In4GaAlN6 (P3m1) | r2SCAN | minimum optical phonon frequency ω_min at the Γ point (imaginary modes negative): 51.90 cm⁻¹
MnFe4Ni11 (Cm), +2.4% biaxial strain in the (010) plane | PBE | maximum first-shell Mn–neighbour separation r_max: 2.635 Å | out-of-plane strain ε_⊥ for the (010) orientation: -3.008 %
Ga3As2Sb (Imm2) | revPBE+D3(BJ) | V/N: 25.0 Å^3/atom
Hf3ZrO8 (I-42m), +1.2% biaxial strain in the (100) plane | PBE | energy difference ΔE with respect to the unstrained lattice: 3.146 meV per atom | avg. in-plane stress (+ = tension): 3.599 GPa
ordered Al0.2Sc0.4In0.4N (R3m) | PBE | mass density: 5.997 g/cm3 | average nearest-neighbor distance: 2.231 Å | a: 3.206 Å | c: 38.87 Å | mean distance d_avg of the 6 nearest atoms from the Al site: 2.161 Å
Pb3Si3N8 (R3) | PBEsol (remark: doubtful: the gap is so narrow that the bands may be inverted) | hole eff. mass (directional harmonic avg.): 1.305 m_e
Nb (Im-3m) | GFN1-xTB (tight binding) | V/N: 19.1 Å^3/atom [measured: volume = 18.07 Å³/atom (diffraction)]
Ti3NbCo8 (P-4m2), +2% uniaxial strain along [110] | PW91 | calculated band gap: 0.00 eV
Ni2Cu9Ga2Sb (Amm2) | PBE | magnetic moment: 0.00 Bohr magnetons per atom
β-Si3N4, +1% uniaxial strain along [1-100] | PET-OMat-S (machine-learned potential) | V/N: 10.7 Å^3/atom [measured: unstrained Si3N4 (P63/m): volume = 10.39 Å³/atom (150 K, diffraction)]
vacancy-ordered double perovskite Cs2PdI6, +2% uniaxial strain along [110] | PBE | V/N: 45.8 Å^3/atom
ordered In0.75Ga0.25Sb0.75As0.25 (Amm2) | r2SCAN (remark: doubtful) | average DOS within approximately ±0.2 eV of the Fermi level: 0.045 states/eV per atom